DFT results

PdSe2 (space group Pa-3), started as Pbca by DFT-LDA → volume per atom 18.9 Å³/atom [experimental value: PdSe2 (Pbca): volume = 21.20 Å³/atom (diffraction)]
Cr2RuBC (space group No. 58) by DFT (PBE) → volume per atom 9.6 Å³/atom
In2SeS (space group No. 62) by PET-OMat-S+D3(BJ) (machine-learned potential) → volume per atom 28.0 Å³/atom
TaVO5 (space group Cmmm), at 1.5 GPa by CHGNet 0.3.0 (machine-learned potential) → volume per atom 17.5 Å³/atom [experimental value: TaVO5 (Pnma) at ambient pressure: volume = 16.19 Å³/atom (diffraction)]